Simulation summary

formula	symmetry	system	method	remark	Debye temperature from elastic constants [K]	experiment
Al5P3As2	Imm2	-	GFN1-xTB (tight binding)	-	409.3	-
hcp Ru	-	-	DFT (PBEsol)	-	581.2	Debye temperature = 580 K (A3)
LaAlInN3	P3m1, trigonal	-	DFT (PBEsol)	-	357.0	-
B5AlN6	P3m1, trigonal	-	DFT (PBEsol)	-	1520	-
ordered Sc0.6In0.4N	I4/mmm, tetragonal	-	DFT (r2SCAN)	-	675.8	-
In5Al2NAs6	Imm2, orthorhombic	-	PET-OMAD-S+D3(BJ) (machine-learned potential)	-	268.6	-
ordered In0.75Sc0.25N	P3m1, trigonal	in the unit cell of In3AlN4	DFT (PBEsol)	-	368.1	-
ordered AlP0.5As0.5	P-4m2, tetragonal	-	DFT (PBEsol)	-	442.1	-
InGaAlP3	Imm2, orthorhombic	-	GFN1-xTB (tight binding)	-	354.8	-
K2BaGeO4	I-4	-	DFT (PBEsol)	-	171.0	-
Si-XII	-	-	DFT (PBEsol)	doubtful	608.9	Si (diamond, Fd-3m): Debye temperature = 645 K (300 K)
CuPt-ordered InAlP2	R3m	-	PBE+D3	-	375.2	-
ordered In0.75Al0.25Sb	Pmm2, orthorhombic	-	PET-OMAD-S+D3(BJ) (machine-learned potential)	-	206.4	-
Sc2InAlN4	R-3m, rhombohedral	-	DFT (PBEsol)	-	708.0	-
face-centered cubic Ti	-	-	DFT (PBEsol)	-	367.1	Ti (phase not stated): Debye temperature = 420 K (mostly from low-temperature calorimetry)
Cd3Mg3S5Se	P3m1	-	DFT (PBEsol)	-	249.5	-
ordered Sn1.5Ge0.5C	Imm2, orthorhombic	-	MACE-MPA-0 (machine-learned potential)	-	290.3	-
ZnSiN2	R3m, rhombohedral	-	DFT (PBE)	-	657.8	-
hexagonal close-packed Sn	-	-	GFN1-xTB (tight binding)	-	297.2	Sn (metallic, I41/amd): Debye temperature = 200 K
NbMo	Pm-3m, cubic	-	DFT (PBE)	-	383.9	Nb0.5Mo0.5 (alloy, bcc, Im-3m): Debye temperature = 380 K (calorimetric)
Ga4AlIn3P8	R3m	-	DFT (LDA)	-	379.3	-
Li4H3O3I	P21/m, monoclinic	-	DFT (PBE)	-	267.8	-
ZrN	P63/mmc	on the lattice of TaN	DFT (r2SCAN)	-	679.1	unstrained ZrN (Fm-3m): Debye temperature = 515 K (calorimetric, heat capacity)
RbThCuS3	Cmcm	-	DFT (PBEsol)	-	207.8	-
SrMgS2	P4/mmm	-	DFT (PBEsol)	-	404.7	-
YScAlN3	P3m1, trigonal	-	DFT (PBE)	-	695.4	-
Ge2N2O	Cmc21	-	DFT (PBE)	-	497.8	-
PbSnO3	P4mm	on the lattice of PbTiO3	rev-vdW-DF2	-	376.2	-
HfGeO4	P-421m	-	DFT (r2SCAN)	-	585.9	-
NbAs	P63/mmc, hexagonal	-	DFT (PBE)	-	430.8	NbAs (Weyl semimetal phase, I41md): Debye temperature = 450 K (single crystal, calorimetric, thermal relaxation calorimetry)
B2 RuGa	Pm-3m	-	DFT (PBEsol)	-	436.9	-
GeSc4Te7	P-3m1, trigonal	-	optB88-vdW	-	227.8	-